Calculated properties

crystal, symmetry, theory, result, measured
BaPtGe, P213, r²SCAN, cell volume per atom 26.1 A^3/atom, volume = 25.59 Å³/atom (diffraction)
alpha-LiAlO2, R-3m, GW (G₀W₀@r2SCAN), calculated bandgap 10.12 eV, -